Task: estimate the DFT (PBEsol) result for Ag₂Se (space group Cmcm) (at the lattice parameters of Ag₂S).
Answer: m_e* 0.14 m0
In experiments on unstrained Ag2Se (P212121), the electron mass is 0.1 m_e (in equilibrium with selenium).

Q: What does PET-MAD-S 1.6+D3(BJ) (machine-learned potential) give for C14H14N4O6 (space group P-1) (+3% uniaxial strain along [100]) (remark: without LO-TO splitting)?
A: The highest-frequency Γ mode without LO–TO splitting is 3460 cm^-1.

Q: What does DD-r2SCANH give for Al2GeSe (space group I-42d) (-2.4% biaxial strain in the (001) plane)?
A: The computed direct band gap is 2.164 eV.

Task: estimate the r2SCAN+D3(BJ) result for MnAt₂ (space group C2/m).
Answer: harmonic average of the effective mass of holes over crystal directions 0.582 m0 and maximum local spin moment 4.636 μB

Task: estimate the DFT (PBEsol) result for Mn₂SnPb₃ (space group Fmm2) (+2.4% biaxial strain parallel to (001)).
Answer: cell length a 5.664 Å, unit cell dimension b 9.824 Å, unit cell dimension c 9.670 Å, calculated density 10.49 g/cc, average nearest-neighbor distance 2.893 Å and minimum distance from Mn to its nearest neighbors 2.832 Å

Q: What does DFT (PBEsol) give for MgLi₂SnS₄ (space group P4̄2m)?
A: The volume is 21.7 A^3/atom.

Task: estimate the DFT (PBEsol) result for YPt₅ (space group Cm).
Answer: calculated density 17.34 g/cc, average nearest-neighbor distance 2.720 Å, cell length a 9.073 Å, unit cell dimension b 5.257 Å, unit cell dimension c 5.229 Å and conventional unit cell angle β 125.2 °

Task: estimate the PET-MAD-S 1.6 (machine-learned potential) result for CuHfN2 (space group I41/amd).
Answer: bulk modulus B 202 GPa

Q: What does r2SCAN+rVV10 give for C₁₁H₁₂FIN₄O₃ (space group P1)?
A: The m_e* is 1.91 m0.

Q: What does HISS give for CH₃N₃O₂S (space group P1̄) (remark: doubtful)?
A: The harmonic average of the effective mass of holes over crystal directions is 4.019 m0.

Q: What does GLLB-SC give for monoclinic Ba₂BiTaO₆ (under uniaxial strain of -4.5% in the [010] direction) (remark: doubtful)?
A: The harmonic average of the effective mass of holes over crystal directions is 0.462 m0.

Task: estimate the MGGAC result for Ta₂W₃N₅ (space group Amm2) (under 10 GPa).
Answer: density of states N(E) averaged over approximately E_F ± 0.2 eV 0.365 states/eV per atom

Q: What does hybrid DFT (HSE06) give for CsScMnI₆ (space group P312) ((0001) plane strained biaxially by +3%, remaining dimensions unchanged)?
A: The computed band-gap energy is 3.20 eV.

Task: estimate the DFT (PBEsol) result for MoN (space group P6₃/mmc).
Answer: bulk modulus B 383 GPa
Measurements on MoN (δ, hexagonal) find a bulk modulus of 345 GPa.

Q: What does SevenNet-0 (machine-learned potential) give for TiAsO₄F (space group C2/m)?
A: The ΔE_f is -2.19 eV per atom.

Q: What does DFT (PBEsol) give for Bi4Se3 (space group R-3m)?
A: The calculated density is 8.596 g/cc, the average nearest-neighbor distance is 2.954 Å, the cell length a is 4.264 Å, the unit cell dimension c is 39.49 Å and the avg. 1NN shell distance (Se site) is 2.978 Å.
When Bi4Se3 (R-3m) is measured, a = 4.27, c = 39.9 Å (single crystal).

Task: estimate the DFT (PBEsol) result for Ba₂CuO₂Cl₂ (space group I4/mmm).
Answer: computed band-gap energy 0.00 eV

Task: estimate the r2SCAN+rVV10 result for In₂B₃N₃P₂ (space group R3m).
Answer: computed band-gap energy 0.00 eV

Q: What does mBEEF give for K₂SrCd₂Te₄ (space group C2/m) (remark: doubtful)?
A: The harmonic average of the effective mass of holes over crystal directions is 0.763 m0.

Q: What does HISS give for C40 TiSi₂ (+1% biaxial strain parallel to (101̄0))?
A: The computed band-gap energy is 0.00 eV.
When unstrained TiSi2 (Fddd) is measured, the band gap is 0 eV (a metal, no gap).

Task: estimate the TM result for CrRh₂ (space group I4/mmm).
Answer: density of states N(E) averaged over approximately E_F ± 0.2 eV 1.016 states/eV per atom and Fermi-surface average of v_F 4.303 10⁵ m/s

Q: What does DFT (PBEsol) give for LaIn₃ (space group Pm3̄m) (at the lattice parameters of CaIn₃)?
A: The lowest ω_opt(Γ) (< 0 if imaginary) is 82.70 cm^-1.

Q: What does DFT (r2SCAN) give for VSn₄ (space group I4̄2m) (uniaxially strained by +2% along [100], zero transverse strain)?
A: The net spin moment is 0.00 μB per atom.

Q: What does HSE06+D3(BJ) give for SnO (space group Pmn2₁) (+5.4% shear deformation between [001] and [010])?
A: The computed band-gap energy is 2.04 eV.
Experiment gives unstrained SnO (P4/nmm) a band gap of 0.7 eV.

Task: estimate the DFT (LDA) result for PdAl₂ (space group Fm3̄m) (under 8 GPa).
Answer: volume 15.8 A^3/atom

Task: estimate the DFT (PBEsol) result for SrNi₂Pb₂ (space group I4/mmm).
Answer: volume 22.6 A^3/atom

Q: What does HISS give for C₆H₄F₈N₂O₆ (space group P1̄) (remark: doubtful)?
A: The harmonic average of the effective mass of holes over crystal directions is 5.948 m0.

Q: What does PBEsol+DMFT give for WNb₂S₆ (space group P6̄m2) (under 1.5 GPa)?
A: The maximum dynamically screened moment of a d shell in the paramagnetic state is 0.226 μB, the largest instantaneous d-shell magnetic moment is 1.690 μB and the quasiparticle mass enhancement is 1.136.

Task: estimate the DFT (r2SCAN) result for Co2PtNi (space group Pmmm).
Answer: ΔE_f -0.08 eV per atom

Q: What does WC give for NiBi₂O₆ (space group P4₂/mnm) (ferromagnetic configuration)?
A: The net spin moment is 0.23 μB per atom.

Task: estimate the PET-OMAD-S+D3(BJ) (machine-learned potential) result for c-TiS₂ (-1% biaxial strain parallel to (110)).
Answer: volume 17.1 A^3/atom
Experimentally, unstrained TiS2 (C2/m) has a volume of 39.12 Å³/atom (diffraction).

Q: What does PET-OMAD-S+D3(BJ) (machine-learned potential) give for As2Se3 (space group C2/m) (+1% uniaxial strain along [010])?
A: The elastic strain energy is 0.340 meV/atom and the σ (uniaxial, tension positive) is 0.539 GPa.